DFT results

| Crystal | Space group | System | Method | Remark | Result | experiment |
|---|---|---|---|---|---|---|
| F6 O2 Rh1 | P$\bar{1}$, triclinic | under 4 GPa | MACE-MPA-0+D3(BJ) (machine-learned potential) | without LO-TO splitting | maximum zone-center phonon frequency (no LO-TO splitting) 1701 cm⁻¹ | - |
| PdPtAu2Cu2In2 | C222 | - | AM05 | - | near-Fermi-level density of states (DOS, window half-width ≈ 0.4 eV) 0.327 states/eV per atom | - |
| SnGe2As3 | Cm | - | r2SCAN+rVV10 | doubtful: it includes the strain energy of another functional's geometry | formation energy referenced to the C2/m phases of GeAs and SnAs 15.63 meV atom⁻¹ | - |
| Ag1 Cd1 Cu1 Ge1 S3 Se1 | P1, triclinic | - | PET-OMat-S (machine-learned potential) | - | polycrystalline transverse sound velocity 2.063 km s⁻¹; Debye temperature Θ$_D$ from the average sound velocity 243.6 K | - |
| Nb1 Pt2 | Cmcm, orthorhombic | - | SevenNet-0 (machine-learned potential) | - | enthalpy of formation -0.68 eV per atom | - |
| Cd6 S4 Se1 Te1 | Cm, monoclinic | - | PET-OMAD-S (machine-learned potential) | - | enthalpy of formation -0.57 eV per atom | - |
| wurtzite BP | P63mc | +0.75% biaxial strain in the (11-20) plane | DFT (LDA) | without LO-TO splitting | maximum zone-center phonon frequency (no LO-TO splitting) 809 cm⁻¹ | unstrained BP (zinc blende, F-43m): highest zone-centre phonon = 794 cm⁻¹ (300 K, Raman scattering) |
| As1 Mg1 P1 Sn1 | R3m, rhombohedral | - | hybrid DFT (HSE06) | - | volume per atom 26.4 Å^3/atom | - |
| Ga2 Na2 O2 S1 Se1 | Pm, monoclinic | biaxially strained by -2% in the (001) plane | DFT (PBEsol) | - | strain energy 4.451 meV atom⁻¹; average in-plane stress (tensile positive) -1.901 GPa | - |
| AgLi2AsS4 | I-42m | - | DFT (PBEsol) | doubtful | lattice thermal conductivity κ$_L$ along c at room temperature 1.406 W m⁻¹ K⁻¹ | - |
| Ge1 Mg4 Rh2 Sn1 | P$\bar{6}$m2, hexagonal | - | DFT (r2SCAN) | - | near-Fermi-level density of states (DOS, window half-width ≈ 0.2 eV) 0.331 states/eV per atom | - |
| Al1 La3 O1 | Pm$\bar{3}$m, cubic | - | PET-OMAD-S (machine-learned potential) | - | volume per atom 25.1 Å^3/atom | - |
| Ga1 In1 S1 Te2 | Cc, monoclinic | under biaxial strain of -1.5% in the (001) plane, other dimensions fixed | DFT (r2SCAN) | - | average distance from each atom to its closest neighbor 2.428 Å; shortest Te nearest-neighbour distance 2.637 Å; longest Te bond length in the first coordination shell 2.848 Å | - |
| Ir4SeS3F4 | R3m | - | rVV10 | - | CBM effective mass 1.68 m₀ | - |
| Li2 Mg1 N2 Zn1 | R3m, rhombohedral | - | hybrid DFT (HSE06) | - | calculated energy band gap 2.56 eV | - |
| In1 S2 Y1 | R$\bar{3}$m, rhombohedral | - | WC | - | bulk elastic modulus 52 GPa | - |
| Al2 Ga1 Ge1 La2 | P$\bar{6}$m2, hexagonal | - | HISS+SOC | - | C33 109.7 GPa; C44 68.70 GPa; Poisson's ratio ν$_H$ in the Hill approximation 0.177; polycrystalline P-wave velocity 5.407 km s⁻¹; polycrystalline transverse sound velocity 3.387 km s⁻¹; Debye temperature Θ$_D$ from the average sound velocity 385.8 K | - |
| Cu1 Hf1 | P4/nmm, tetragonal | using the HfPd cell parameters | MACE-MPA-0 (machine-learned potential) | without LO-TO splitting | maximum zone-center phonon frequency (no LO-TO splitting) 140 cm⁻¹ | - |
| Al4 Ga4 Se7 Te1 | P3m1, trigonal | - | DD-RSH-CAM+SOC | - | calculated energy band gap 1.31 eV | - |
| Al1 Cl2 In1 O2 | Pmm2, orthorhombic | - | SevenNet-l3i5+D3(BJ) (machine-learned potential) | - | bulk elastic modulus 34 GPa | - |
| In2 Rh1 | Cmc2$_1$, orthorhombic | under uniaxial strain of -3% in the [001] direction | MACE-MPA-0 (machine-learned potential) | - | volume per atom 22.8 Å^3/atom | - |
| CuGaSSe | I212121 | - | hybrid DFT (HSE06) | - | crystal density 4.949 g/cc; average distance from each atom to its closest neighbor 2.340 Å; a-axis lattice constant 5.476 Å; lattice parameter b 5.528 Å; average distance between Ga and its 4 nearest neighbours 2.361 Å | - |
| Cd3Pt4Li | I4/mmm | on the lattice of Cd3Pt4In | PET-OMAD-S (machine-learned potential) | - | lowest zone-centre optic mode frequency (negative when imaginary) 61.09 cm⁻¹ | - |
| Al1 B2 P2 Sb1 | P3m1, trigonal | - | PBEsol+D3(BJ) | - | volume per atom 16.2 Å^3/atom | - |